We ran DFT-r2SCAN on Li2GeO3 in Cmc21 and found that its bulk modulus B is 76 GPa. We ran DFT-r2SCAN on BeRu$_{3}$V$_{2}$ in P-3m1, trigonal and found that its bulk modulus B is 265 GPa. When BiZr$_{2}$Sc in Cmcm, orthorhombic is calculated with r²SCAN+rVV10, the bulk modulus B is 83 GPa. When In$_{24}$CoAs$_{7}$Te$_{24}$ in P1, triclinic is calculated with r²SCAN+rVV10, the bulk modulus B is 32 GPa. When SbS$_{2}$ in C2/m, monoclinic is calculated with r²SCAN+D4, the bulk modulus B is 30 GPa. When TlTaTi$_{2}$ in P4/mmm, tetragonal is calculated with DFT-r2SCAN, the bulk modulus B is 119 GPa. We ran r²SCAN+U on W$_{16}$Ba$_{7}$AsO$_{48}$ in P1, triclinic and found that its bulk modulus B is 78 GPa. When Zn5Se4S in I-4 is calculated with DFT-r2SCAN, the bulk modulus B is 68 GPa. We ran DFT-r2SCAN on Li4GaGe in Amm2 and found that its bulk modulus B is 38 GPa. We ran DFT-r2SCAN on YMn4Al8 in I4/mmm and found that its bulk modulus B is 96 GPa. We ran r²SCAN+rVV10 on β-TeO$_{3}$ and found that its bulk modulus B is 119 GPa. When La2TeI2 in R-3m is calculated with r²SCAN+D4, the bulk modulus B is 19 GPa. In experiments on TiPbO3 (tetragonal perovskite, P4mm), the bulk modulus is 82.4 GPa (powder, 298 K, Birch-Murnaghan fit, K0' fixed at 4, diamond-anvil X-ray diffraction). We ran r²SCAN+U+rVV10 on TiPbO$_{3}$ in R-3, rhombohedral and found that its bulk modulus B is 47 GPa. We ran r²SCAN+U on FePrGe$_{2}$O$_{7}$ in P2$_{1}$/c, monoclinic and found that its bulk modulus B is 140 GPa. We ran DFT-r2SCAN on Pd5Au3 in Cmmm and found that its bulk modulus B is 173 GPa. When HfMgNa$_{2}$O$_{4}$ in P2/m, monoclinic is calculated with DFT-r2SCAN, the bulk modulus B is 110 GPa. When Sc$_{4}$GeS$_{2}$ in Cmcm, orthorhombic is calculated with DFT-r2SCAN, the bulk modulus B is 95 GPa. When BeCu$_{2}$GeS$_{4}$ in I-42m, tetragonal is calculated with r²SCAN+rVV10, the bulk modulus B is 92 GPa. We ran r²SCAN+rVV10 on Cs2HoF5 in Pnma and found that its bulk modulus B is 43 GPa. We ran r²SCAN+rVV10 on Mg$_{7}$La$_{2}$ in P-3m1, trigonal and found that its bulk modulus B is 39 GPa. We ran r²SCAN+rVV10 on thortveitite-type Sc$_{2}$Ge$_{2}$O$_{7}$ in C2/m, monoclinic and found that its bulk modulus B is 156 GPa. We ran DFT-r2SCAN on Hf$_{3}$MgN$_{4}$ in R-3m, rhombohedral and found that its bulk modulus B is 233 GPa. When Nb5Si3 in I4/mcm is calculated with r²SCAN+rVV10, the bulk modulus B is 209 GPa. Measurements on Ti2Gd2O7 (Fd-3m) find a bulk modulus of 176 GPa (high-pressure X-ray diffraction). When pyrochlore Ti$_{2}$Gd$_{2}$O$_{7}$ is calculated with DFT-r2SCAN, the bulk modulus B is 202 GPa.